Simulation summary

cubic PbF2 by revTPSS → c33 108 GPa, c44 22.4 GPa, c66 22.4 GPa [experiment: C44 24.54 GPa (cubic, single crystal, 300 K)]
α-BaZn2As2 (Pnma) by vdW-DF-cx → cell length a 9.887 Å, lattice parameter b 4.225 Å, c-axis lattice parameter 10.817 Å [experiment: a = 10.01, b = 4.246, c = 10.91 Å (diffraction, on the paper's own axes)]